{"formula": "ordered GaSb0.8As0.2", "sg": "#8", "xc": "PBEsol", "V/N [Å3/atom]": 27.4}
{"formula": "Sn2PbGe3Si4", "sg": "#6", "xc": "PET-MAD-S 1.6 (machine-learned potential)", "V/N [Å3/atom]": 25.8}
{"formula": "W", "xc": "AM05", "V/N [Å3/atom]": 15.6, "expt.": "volume 15.85 Å³/atom (diffraction)"}
{"formula": "SrPbTi2O6", "sg": "#121", "xc": "PBEsol", "V/N [Å3/atom]": 11.9}